Formula & Space group & Case & Theory & Remark & Result & measured \\
\hline
TaCo2Ag & Fm-3m & - & PET-OMat-S (machine-learned potential) & - & volume 13.7 Å³/atom & - \\
CdMnSeTe & Cm & -0.5% biaxial strain in the (001) plane & PBEsol & - & largest spin moment on one atom 4.308 μB; energy relative to the unstrained cell 0.329 meV/atom; mean in-plane stress, positive in tension -0.341 GPa & - \\
KLaSn2O6 & P4/mmm & +2% uniaxial strain along [001] & PBE+D3 & - & electron effective mass 0.19 m_e & - \\
W7Mo & P-4m2 & uniaxial strain ε = +1% along [110] & TPSS & doubtful & density of states within about 0.2 eV of the Fermi level 0.391 states/eV per atom & - \\
CaTiO3 & P4mm & - & r²SCAN+D3(BJ)-ATM & - & volume 11.6 Å³/atom & CaTiO3 (Pnma): volume = 11.17 Å³/atom (diffraction) \\
Ta2W2Ge3Si5 & Pm & uniaxial strain ε = +2.4% along [001] & PET-OMAD-S (machine-learned potential) & - & energy relative to the unstrained cell 8.842 meV/atom; uniaxial stress, positive in tension 7.839 GPa & - \\
hexagonal close-packed rhodium & - & - & BLYP & - & lowest optical phonon at the zone centre (negative if imaginary) 127.1 cm⁻¹ & - \\
CdHgSTe & P3m1 & uniaxial strain ε = +0.5% along [0001] & PBE+D3(BJ) & - & lowest optical phonon at the zone centre (negative if imaginary) 18.78 cm⁻¹ & - \\